Computed values

formula & space group & case & theory & remark & result & measured \\
\hline
titanium dioxide & P4_2/nmc & - & PET-OMat-S+D3(BJ) (machine-learned potential) & - & cell volume per atom 9.9 Å³ per atom & TiO2 (P42/mnm): volume 10.40 Å³/atom (diffraction) \\
Pb2GeSn & P3m1 & - & DFT-PBEsol & - & cell volume per atom 34.4 Å³ per atom & - \\
Rb3GaP2 & C2/c & - & DFT-PBE & - & crystal density 2.549 g/cm^3; average distance from each atom to its closest neighbor 2.817 Å; lattice constant a 13.62 Å; lattice parameter b 9.266 Å; c lattice constant 8.313 Å; β angle of the conventional unit cell 105.4 degrees & - \\
tellurium & C2/m & - & SevenNet-0 (machine-learned potential) & doubtful: it relaxed to a cell whose proportions differ from the given one's by over 8% & cell volume per atom 32.7 Å³ per atom & Te (P3121): volume 33.94 Å³/atom (diffraction) \\
AgBi2S3Br & P2_1/m & uniaxial [100] strain of +2.4%, laterally clamped & DFT-PBEsol & - & average distance from each atom to its closest neighbor 2.715 Å; shortest Bi–neighbor distance in the first coordination shell 2.594 Å; longest Bi–neighbour distance in the first coordination sphere 3.333 Å & - \\
HfV2O6 & C222 & ferromagnetic & rSCAN & - & density of electronic states g(E) within roughly 0.2 eV on either side of the Fermi level 0.187 states/eV per atom; degree of spin polarisation around EF 100 %; largest on-site spin moment 0.992 μB & - \\
luzonite-type InGa3As4 & - & under biaxial strain of +1.2% in the (001) plane & DFT-PBEsol & - & crystal density 5.332 g/cm^3; average distance from each atom to its closest neighbor 2.493 Å; shortest As–neighbor distance in the first coordination shell 2.476 Å; longest As–neighbour distance in the first coordination sphere 2.602 Å; perpendicular strain ε⊥ along the (001) normal -1.123 % & - \\
In2AlP2As & P3m1 & - & DFT-r2SCAN & - & stiffness matrix element C33 139.8 GPa; stiffness matrix element C44 31.37 GPa; Poisson's ratio (Hill) 0.280; estimated Vickers hardness (empirical correlation) 5.504 GPa; longitudinal sound velocity vl (polycrystalline) 5.201 km/s; S-wave velocity of the polycrystalline material 2.876 km/s & - \\
ZnTlGaO4 & R3m & uniaxial [11-20] strain of +2%, laterally clamped & PET-OMAD-S (machine-learned potential) & - & total energy per atom referenced to zero strain 3.124 meV per atom; uniaxial stress (+ tensile, − compressive) 4.014 GPa & - \\
ScAl2N3 & P3m1 & - & CHGNet 0.3.0+D3(BJ) (machine-learned potential) & - & cell volume per atom 11.6 Å³ per atom & - \\
CuPt-ordered InGaP2 & R3m & - & PBE+D3(BJ) & - & computed smallest direct gap 0.622 eV & band gap 1.8 eV (spontaneously ordered sample, approximate value) \\
LaFeIn2 & Cmmm & - & DFT-PBEsol & - & cell volume per atom 23.8 Å³ per atom & - \\
Pb6Se5Te & P-6m2 & - & DFT-r2SCAN & - & lowest zone-centre optic mode frequency (negative when imaginary) 19.48 cm⁻¹ & - \\
Zn4Se3Te & Cm & uniaxial [010] strain of +1% & DFT (LDA) & - & cell volume per atom 23.2 Å³ per atom & - \\
KPt2S3 & R-3m & - & DFT-r2SCAN & doubtful: it includes the strain energy of another functional's geometry & formation enthalpy -0.83 eV per atom & - \\
L10 PtFe & - & - & vdW-DF-C09 & - & magnetic moment per atom 1.64 Bohr magnetons per atom & net moment 1.7 μB/atom \\
AlB3N4 & R3m & at 1.5 GPa & rVV10 & - & volumetric change -4.384 % & - \\
In4PAs3 & Cmmm & - & SevenNet-l3i5 (machine-learned potential) & - & lowest zone-centre optic mode frequency (negative when imaginary) -54.08 cm⁻¹ & - \\
cooperite (platinum(II) sulfide) & - & under biaxial strain of +2% in the (001) plane & SevenNet-0 (machine-learned potential) & - & lowest zone-centre optic mode frequency (negative when imaginary) 71.91 cm⁻¹ & - \\
In2PAs & P-4m2 & uniaxial [001] strain of +2.25% & GFN1-xTB (tight binding) & - & total energy per atom referenced to zero strain 1.661 meV per atom; uniaxial stress (+ tensile, − compressive) 0.878 GPa & - \\
Al2Se2Te & R3m & - & PBE+D3(BJ) & - & cell volume per atom 22.7 Å³ per atom & - \\
Ge5SSeTe3 & Cm & uniaxial [010] strain of +3%, laterally clamped & DFT (LDA) & - & total energy per atom referenced to zero strain 7.189 meV per atom; uniaxial stress (+ tensile, − compressive) 3.147 GPa & - \\
MnPtNi2 & Pmm2 & -1.6% biaxial strain in the (010) plane & SevenNet-0 (machine-learned potential) & - & total energy per atom referenced to zero strain 3.819 meV per atom; mean in-plane stress σ∥ (positive = tensile) -3.205 GPa & - \\
Pb2LaTaO6 & C2/m & - & DFT-PBE & - & mean Pb-site bond distance (CN = 5) 2.606 Å & - \\